Computed values

Zr<sub>4</sub>N<sub>3</sub> (space group C2/m), compare: mixture / GGA-PBEsol / volume in PBEsol: 13.54 Å³ per atom / formation energy in PBEsol: -1.718 eV per atom
CrTiAs (space group P-62m), compare: mixture / GGA-PBEsol / volume in PBEsol: 13.61 Å³ per atom / formation energy in PBEsol: -0.658 eV per atom / largest moment on an atom in PBEsol: 0.00 μB
rock-salt TiN (space group Fm-3m), compare: elements / GGA-PBEsol / volume in PBEsol: 9.29 Å³ per atom / formation energy in PBEsol: -1.920 eV per atom [experiment: volume 9.51 Å³/atom (diffraction), formation enthalpy -338 kJ/mol, or -1.75 eV/atom (rock-salt (B1), 293 K)]
LaCsTe<sub>2</sub> (space group R-3m), compare: mixture / GGA-PBEsol / volume in PBEsol: 41.68 Å³ per atom / formation energy in PBEsol: -1.461 eV per atom
Zr<sub>2</sub>HfC<sub>3</sub> (space group P-3m1), compare: mixture / GGA-PBEsol / volume in PBEsol: 12.55 Å³ per atom / formation energy in PBEsol: -0.946 eV per atom
Ti<sub>5</sub>ZrN<sub>6</sub> (space group C2/m), compare: mixture / GGA-PBEsol / volume in PBEsol: 9.74 Å³ per atom / formation energy in PBEsol: -1.887 eV per atom
AlVFe<sub>2</sub> (space group Fm-3m), compare: elements / GGA-PBEsol / volume in PBEsol: 11.21 Å³ per atom / formation energy in PBEsol: -0.453 eV per atom
Al<sub>2</sub>Ca<sub>4</sub>Si<sub>2</sub>O<sub>11</sub> (space group C2), compare: mixture / GGA-PBEsol / volume in PBEsol: 10.74 Å³ per atom / formation energy in PBEsol: -3.100 eV per atom